First-principles data

epsilon-Ti₂N
functional: PBEsol
length of lattice vector a: 4.909 angstrom
length of lattice vector c: 3.008 angstrom
density ρ: 5.028 g/cc
nearest-neighbor distance averaged over all atoms: 2.061 angstrom
shortest interatomic distance: 2.061 angstrom
observed: a = 4.945, c = 3.034 Å (database), density = 4.91 g/cm³ (X-ray density)

monoclinic Ti₆GaAl₅ (C2/m, #12)
functional: PET-MAD-S 1.6 (machine-learned potential)
frequency of the lowest Γ-point optical mode (negative values denote imaginary frequencies): 138.2 cm-1

MnPtSb, (110) film, about 11 Å thick, with scandium in place of the outermost manganese
functional: PBE
mean density of states in a window of roughly ±0.2 eV centred on EF: 0.327 states/eV per atom
spin polarisation of the electronic states near the Fermi level: 53.44 %
largest local magnetic moment (spin contribution): 3.838 μ_B

trigonal Ge₂SbAuTe₅(11-20) surface (P3m1, #156), 8.6 Å slab
functional: PBEsol
remark: doubtful: it includes the strain energy of another functional's geometry
surface energy per unit area: 0.49 J/m²

alpha-AlF₃(10-10) surface, 7.1 Å slab
functional: HSE03
calculated energy gap: 8.00 eV
observed: bulk AlF3 (R-3c): band gap = 11.0 eV (approximate value)

TaNb2C3 (Immm), (010) surface, 4.5 Å film
functional: SevenNet-l3i5 (machine-learned potential)
surface energy per unit area: 1.48 J/m²

orthorhombic MgPb (Pmma, #51)
functional: PBEsol
length of lattice vector a: 5.337 angstrom
b lattice parameter: 3.544 angstrom
length of lattice vector c: 5.338 angstrom
density ρ: 7.615 g/cc
nearest-neighbor distance averaged over all atoms: 3.199 angstrom
shortest interatomic distance: 3.199 angstrom

tetragonal Li₃AgCl₃Br(1 0 0) surface (I4mm, #107), 12.9 Å slab
functional: HSE06@PBE
calculated minimum direct energy gap: 4.888 eV